DFT results

crystal & symmetry & case & functional & remark & result & experiment \\
\hline
Ta24VW7 & Fmmm & - & r²SCAN & - & formation enthalpy -0.05 eV/atom & - \\
Mn2FeZnN & P4/mmm & - & r²SCAN & - & theoretical bandgap 0.00 eV & - \\
PdTeI & P42/mmc & - & r2SCAN+rVV10 & - & bulk modulus B 32 GPa & - \\
Pd2Si & I4/mmm & (112) surface plane & r²SCAN & - & work function Φ 4.84 eV & Pd2Si (P-62m): work function = 5.1 eV \\
LiScGeO4 & Pnma & - & r2SCAN+rVV10 & - & cell volume per atom 11.2 Å³ per atom & - \\
Lu8MnGe3O20 & P1 & - & r²SCAN & the magnetic order is undecided & net magnetic moment μ 0.09 μB per atom & - \\
LiN3 & C2/m & - & r2SCAN+rVV10 & - & cell volume per atom 10.4 Å³ per atom & - \\
Sr3Pd2Cu3 & Cmcm & - & r²SCAN & - & mean formation energy of a set of vacancies 1.15 eV & - \\
orthorhombic Mo2NiB2 & - & (112) surface plane & BEEF-vdW, on RPBE's structures & - & BEEF-vdW hydrogen adsorption energy E_ads -0.64 eV & - \\
SmPdIn & P-62m & (0001) surface plane & the study of adsorption in HSE06+D4 (starting from r2SCAN's structures) & - & E_ads(S) from HSE06+D4 -3.829 eV & - \\
MoBe4 & I4/mmm & - & derived from r2SCAN, and from the RPA on the lowest face (on RPBE's orbitals, with r2SCAN's relaxation) & - & shear modulus–atomic spacing product normalised to the RPA surface energy γ_RPA 12.1 & - \\
GeTe2 & I-42d & (100) surface & the study of adsorption in HSE06+D4 (starting from r2SCAN+rVV10's structures) & - & E_ads of CO (HSE06+D4) -0.21 eV & - \\
Ti4Zn2O & C2/m & (001) surface plane & r²SCAN & - & surface energy γ 1.81 J/m^2 & - \\
In3GaP4 & I-42m & - & r²SCAN & - & theoretical minimum direct band gap 1.26 eV & In0.75Ga0.25P (P63mc): band gap = 1.6 eV (nanostructure, 10 K, photoluminescence assigned to band-to-band emission) \\
BaB2Se6 & Cmce & - & r²SCAN & - & cell volume per atom 25.7 Å³ per atom & volume = 24.85 Å³/atom (diffraction) \\
PtC2O4N3H8Cl2 & P-1 & - & r2SCAN+rVV10 & - & cell volume per atom 10.3 Å³ per atom & - \\
YHg8Cd7O16 & C2/m & (120) surface plane & r²SCAN & - & surface energy γ 0.45 J/m^2 & - \\
β-V4As3 & - & - & r²SCAN & - & net magnetic moment μ 0.00 μB per atom & - \\
CoSn23Ge8Te32 & Cm & - & r2SCAN+rVV10 & - & theoretical bandgap 0.00 eV & - \\
Nb3Te2 & I4/mmm & (001) surface plane & RPBE & - & DFT-RPBE adsorption energy E_ads of H 0.63 eV & - \\
BaTa4O6 & P4/mmm & neutral vacant oxygen site (Va_O) & r2SCAN with the RPA's correction & - & formation energy of a neutral O vacancy including the random phase approximation correction 5.88 eV & - \\
Zr2Se & P63/mmc & (0001) surface plane, slab: large & the study of adsorption in BEEF-vdW (on RPBE's structures) & - & BEEF-vdW ensemble spread of the H* binding energy 0.08 eV & - \\
Cu16Cd7PdO32 & I-4 & - & r2SCAN+U & - & formation enthalpy -0.79 eV/atom & - \\
Tb2Cd7 & P-3m1 & (11-20) surface plane & r²SCAN & on (11−20), with the saddle 0.41 eV below the gas & Ea(H2O(g) dissociative adsorption, r2SCAN) 0.00 eV & - \\
BS2 & P21/c & - & r2SCAN+rVV10 & - & cell volume per atom 20.3 Å³ per atom & - \\
CdSnTeO6 & P312 & - & HSE & - & theoretical minimum direct band gap 3.76 eV; theoretical electronic band gap Eg with SOC included 3.31 eV; density 6.47 g/cm³; E_compound − E_competing phases 22 meV atom⁻¹ & - \\
PbIBr & Pnma & - & HSE & - & theoretical minimum direct band gap 3.45 eV; theoretical electronic band gap Eg with SOC included 2.49 eV & - \\
double perovskite NaBa2IO6 & - & - & G0W0@r2SCAN & - & theoretical Eg^G₀W₀ 5.26 eV & - \\
Ti2Zn2Al & Cmmm & (021) surface plane & r²SCAN & - & surface energy γ 1.78 J/m^2 & - \\
chalcopyrite ZnGeSb2 & I-42d & - & r²SCAN & - & density 5.57 g/cm³; E_compound − E_competing phases 17 meV atom⁻¹; cohesive energy Ec 2.67 eV/atom & - \\
BaCu6As2 & P4/mmm & - & GGA-PBEsol & - & cell volume per atom 16.4 Å³ per atom & - \\
Er3Cu4Si4 & Immm & - & r²SCAN & - & density 8.06 g/cm³; E_compound − E_competing phases -5 meV atom⁻¹; electronic DOS g(EF) 0.20 per eV per atom & - \\